Calculated properties

formula; space group; case; measured; theory; remark; result
rhombohedral GeSb2Se4; R-3m; -; -; HISS+SOC; -; calculated band-gap energy 0.4 eV
monoclinic Sc6N3S2O; C2/m; -; -; vdW-DF3-opt2; -; DOS near EF (about ±0.4 eV) 0.303 states/eV per atom
rhombohedral CdMg3STe3; R3m; -; -; rev-vdW-DF2; -; mean atomic volume 32 A^3/atom
cubic Mo4ZrSc; F-43m; -; -; DFT (PBEsol); -; bulk modulus B 188 GPa
monoclinic In2Sb2SeSTe4; P2/m; keeping the Bi2Sb2SeSTe4 lattice; -; rVV10; without LO-TO splitting; highest-frequency Γ mode without LO–TO splitting 164 1/cm
tetragonal Ni2TaMg; P4/mmm; -; -; PET-OMAD-S (machine-learned potential); -; mean atomic volume 15 A^3/atom
orthorhombic AlYO3; Pnma; -1.6% biaxial strain parallel to (001); unstrained AlYO3 (P63/mmc): volume = 12.34 Å³/atom (diffraction); PET-MAD-S 1.6 (machine-learned potential); -; mean atomic volume 10 A^3/atom
monoclinic ordered In0.25Ga0.75P; Pm; under 3 GPa pressure; -; DFT (PBEsol); -; lowest zone-center optical phonon frequency (negative if imaginary) 50.32 1/cm
CuGaZn; P4/nmm; -; -; DFT (PBEsol); -; c-axis resistivity–mean free path product 9.146 10⁻¹⁶ Ω m²
tetragonal Sn2HgMgP4; I-4; uniaxial strain ∥ [001]: -0.8%; -; hybrid DFT (HSE06); -; mean atomic volume 25 A^3/atom
ZnCd3SSe2Te; Amm2; -; -; DFT (PBEsol); -; "speed of sound (shear waves, polycrystal) 1.728 km s⁻¹; Debye characteristic temperature from elastic data 192.6 K"
LiZr3; P63/mmc; -; -; DFT (r2SCAN); doubtful: the average over energy may be far from the value at the Fermi level itself, and can even change the other way; DOS near EF (about ±0.2 eV) 1.223 states/eV per atom
Pb5S3Te2; C2/m; -; -; HISS+SOC; -; calculated minimum direct band gap 0.392 eV
trigonal Ga3InPSb3; P3m1; -; -; DFT (r2SCAN); -; lowest zone-center optical phonon frequency (negative if imaginary) 31.86 1/cm
KSnSb; R3m; -; -; PET-OMat-S+D3(BJ) (machine-learned potential); -; heat of formation -0.3 eV/atom
tetragonal Ga2Ti6N; I4/mmm; -; -; DFT (PBEsol); -; mean atomic volume 14 A^3/atom
rhombohedral TaSe2; R-3m; under +1.12% shear between [1-100] and [11-20]; -; r2SCAN+D3(BJ); -; lowest zone-center optical phonon frequency (negative if imaginary) 151.3 1/cm
tetragonal Al2Ga2InN5; I-4m2; -; -; hybrid DFT (HSE06); -; calculated minimum direct band gap 2.666 eV
rhombohedral Ga5InB2Sb8; R3m; uniaxial strain ∥ [11-20]: -3%; -; r2SCAN+D3(BJ)-ATM+SOC; -; "E(ε) − E(0) 6.972 meV per atom; uniaxial stress (+ tensile, − compressive) -2.842 GPa"
orthorhombic Sr2OIBr; Ima2; -0.75% biaxial strain parallel to (100); -; hybrid DFT (HSE06); -; "calculated minimum direct band gap 4.748 eV; E(ε) − E(0) 0.421 meV per atom; average in-plane stress (tensile positive) -0.298 GPa"
Cs2HfBr5I; I4mm; -; -; DFT (PBEsol); without LO-TO splitting; highest-frequency Γ mode without LO–TO splitting 195 1/cm
Mn2CoGe; F-43m; -0.75% uniaxial strain along [001]; -; CHGNet 0.3.0 (machine-learned potential); -; "E(ε) − E(0) 0.023 meV per atom; uniaxial stress (+ tensile, − compressive) -0.135 GPa"
monoclinic SnTiLi4O6; C2/m; -; -; rigid-ion Morse (force field); -; max. Γ phonon freq. (computed cell) 755.2 1/cm
orthorhombic MoV; Cmm2; -; -; mBEEF; -; DOS near EF (about ±0.2 eV) 0.830 states/eV per atom
cubic PdYLiSi; F-43m; -; -; SevenNet-0 (machine-learned potential); -; bulk modulus B 89 GPa
MgZn4O5; I4/mmm; +0.75% biaxial strain in the (100) plane; -; DFT (PBEsol); -; "lowest zone-center optical phonon frequency (negative if imaginary) 88.42 1/cm; average lattice thermal conductivity at 300 K 8.823 W m-1 K-1; κph(300 K) perpendicular to the c axis 9.459 W m-1 K-1; mean phonon thermal conductivity κph at 300 K, excluding phonon-isotope scattering 8.909 W m-1 K-1"
BeCuGaS3; Cm; -; -; hybrid DFT (HSE06); -; mean atomic volume 17 A^3/atom
tetragonal PbO2; I4/m; uniaxial strain ∥ [110]: -3%; -; CHGNet 0.3.0 (machine-learned potential); -; "E(ε) − E(0) -0.647 meV per atom; uniaxial stress (+ tensile, − compressive) -0.100 GPa"
Mg3HgSe4; P-43m; -; -; vdW-DF-C09; doubtful: it includes the strain energy of another functional's geometry; heat of formation -1.0 eV/atom
Sn7Ge4Si; P3m1; -; -; DFT-LDA; -; DOS near EF (about ±0.4 eV) 0.132 states/eV per atom
orthorhombic ordered Hf0.5Ti0.5Nb4; Cmmm; +3% biaxial strain parallel to (010); -; OFR2; -; mean atomic volume 18 A^3/atom
monoclinic HgCu2SiSTe2Se; Cm; -; -; DFT (PBEsol); -; "G_Hill 22.94 GPa; E_VRH 61.18 GPa; max. Γ phonon freq. (computed cell) 440.4 1/cm; enthalpy of mixing ΔH_mix from the Cm end members Cu2HgSiSSe3 and Cu2HgSiSTe3 15.56 meV per atom; Hill-averaged Poisson ratio 0.333; longitudinal acoustic velocity (polycrystalline average) 3.813 km s⁻¹"